Simulation summary

Sn<sub>2</sub>GeC<sub>9</sub> (P3m1) by rMS-RPBEl → V/N 9.7 Å3/atom
Al<sub>2</sub>GaPAs<sub>2</sub> (P3m1), at a pressure of 1 GPa by PBEsol+D3(BJ) → V/N 21.5 Å3/atom
Co3Ga2Ge (Cmmm) by r²SCAN → V/N 11.7 Å3/atom
Al<sub>2</sub>CuLiO<sub>4</sub> (R-3m), (1+1) SL by GGA-PBEsol → V/N 9.9 Å3/atom
Hg<sub>7</sub>S<sub>2</sub>Se<sub>3</sub>Te<sub>2</sub> (R3m) by HSE06 → V/N 30.1 Å3/atom
TaAlSr<sub>2</sub>O<sub>6</sub> (I4/m) by HSE06 → V/N 11.8 Å3/atom
SrGeP<sub>2</sub> (I-42d) by r²SCAN → V/N 24.3 Å3/atom
Zn3HgW2O8 (P1) by PET-MAD-S 1.6 (machine-learned potential) → V/N 14.1 Å3/atom
Li<sub>2</sub>Pt<sub>3</sub> (P-3m1) by MS0 → V/N 13.6 Å3/atom
KCuO (Cmcm) by r²SCAN → V/N 21.3 Å3/atom [expt.: KCuO (I-4m2): volume = 19.82 Å³/atom (diffraction)]
Zn<sub>2</sub>GeSiSb<sub>3</sub>P (P1) by HSE06 → V/N 25.7 Å3/atom
ordered Mg<sub>0.75</sub>Zn<sub>0.25</sub>Se (P-43m) by LDA → V/N 24.3 Å3/atom
NaN3 (R-3m) by MS1 → V/N 14.6 Å3/atom
Sn<sub>2</sub>Zn<sub>4</sub>Cd<sub>3</sub>Mg<sub>3</sub> (I4/mmm) by r²SCAN → V/N 19.8 Å3/atom
FeV<sub>3</sub> (Pm-3n), -0.75% (001) biaxial strain by AM05 → V/N 11.9 Å3/atom
Zn<sub>7</sub>W (Fm-3m) by LDA → V/N 13.2 Å3/atom
In4As3N (Pm-3m) by SevenNet-0 (machine-learned potential) → V/N 22.1 Å3/atom
ZrO<sub>2</sub> (Pca2<sub>1</sub>) by SevenNet-l3i5 (machine-learned potential) → V/N 11.8 Å3/atom [expt.: volume = 11.28 Å³/atom (diffraction)]
HgCd<sub>2</sub>S<sub>2</sub>Te (Imm2) by vdW-DF2 → V/N 32.1 Å3/atom
L12 Pt3Sn (Pm-3m), -2% biaxial strain in the (001) plane by PET-OMat-S (machine-learned potential) → V/N 16.4 Å3/atom [expt.: unstrained Pt3Sn (Pm-3m): volume = 16.00 Å³/atom (diffraction)]
Ta<sub>2</sub>Sr<sub>4</sub>O<sub>9</sub> (P6<sub>3</sub>/m) by GGA-PBEsol → V/N 15.5 Å3/atom
AlSn<sub>3</sub>Ca<sub>2</sub> (P1) by HISS → V/N 26.9 Å3/atom
ZnTeO4 (P2/c), at 8 GPa by r²SCAN → V/N 10.6 Å3/atom
HfMgN<sub>2</sub> (I4<sub>1</sub>/amd), uniaxial [100] strain of +1.2% by PET-OMat-S (machine-learned potential) → V/N 11.4 Å3/atom
Pt<sub>8</sub>Ta (I4/mmm), uniaxial [100] strain of -1.6% by PET-OMat-S (machine-learned potential) → V/N 15.6 Å3/atom
In<sub>2</sub>Zn<sub>3</sub>O<sub>6</sub> (R3m), -1.5% (0001) biaxial strain by HSE06 → V/N 12.5 Å3/atom
V (Im-3m), started as bcc by SCAN → V/N 13.2 Å3/atom [expt.: volume = 13.94 Å³/atom (diffraction)]
ZnLaSi (I4<sub>1</sub>md) by GGA-PBEsol → V/N 21.7 Å3/atom
Ga2InAsSb2 (Imm2) by PET-MAD-S 1.6 (machine-learned potential) → V/N 28.7 Å3/atom
ordered SnS<sub>0.6</sub>Se<sub>0.4</sub> (R-3m) by HSE06 → V/N 25.5 Å3/atom
Ga2Al3N5 (R3m) by MACE-MPA-0 (machine-learned potential) → V/N 11.1 Å3/atom
Mg<sub>5</sub>CaSe<sub>6</sub> (C2/m) by r²SCAN → V/N 21.4 Å3/atom